First-principles data

crystal; symmetry; case; theory; result; observed
Ti2Ga3Al; Cmmm; -; DFT-r2SCAN; bulk elastic modulus 117 GPa; -
TiTa4Nb4; I4/mmm, tetragonal; -; r2SCAN+rVV10; theoretical VBM–CBM gap 0.00 eV; -
LiNbO3-type PbZnO3; -; (11-26) facet; r2SCAN+rVV10; surface energy γ 1.33 J/m2; -
La2Zr2O7; Fd-3m, cubic; -; G₀W₀@r2SCAN (with r2SCAN's spin-orbit coupling added); "theoretical lowest direct G₀W₀ quasiparticle gap including SOC 6.03 eV; smallest vertical gap minus band gap by single-shot GW including spin-orbit effects 0.00 eV"; -
UMn2Ge2; I4/mmm, tetragonal; -; DFT-r2SCAN; "maximum magnetic moment on an individual atom 3.54 μ_B; volume magnetization μ0M 0.00 T; absolute value of the spin polarization at EF 0.00 %; energy of the lowest non-ferromagnetic order relative to the ferromagnetic state -106 meV per magnetic atom"; saturation moment per atom = 1.23 μB (single crystal, pulsed-field magnetisation along the easy c axis)
HfIr3; Pm-3m, cubic; (111) facet; DFT-r2SCAN; "r2SCAN Ead(H2O) -0.95 eV; r2SCAN Ead(NH3) -1.23 eV; r2SCAN adsorption energy difference (H2O minus NH3) 0.273 eV"; -
Ti3Sn7O20; Cmmm, orthorhombic; -; DFT-HSE06; total magnetic moment per atom 0.00 μB/atom; -
La2I3Cl3; Cm; -; r2SCAN+rVV10; V/N 31.5 Å³ per atom; -
Zn3Al2Te6; C2, monoclinic; -; r2SCAN+rVV10; "volumetric mass density 5.19 g/cc; energy relative to competing phases 10 meV/atom; cohesive energy 3.04 eV per atom"; -
ZrNi2Rh; Cmcm, orthorhombic; (041) facet; DFT-r2SCAN; surface energy γ 2.31 J/m2; -
alpha-SrAl2O4; -; point defect V_O^{0}, O-rich chemical potentials; DFT-HSE06; E_form 6.23 eV; -
Sb2OSe2; C2/m, monoclinic; point defect V_O^{0}; r2SCAN+rVV10; "E_f(VX) for the most electronegative element X 3.39 eV; vacancy-induced Δμ_tot 0.00 μ_B"; -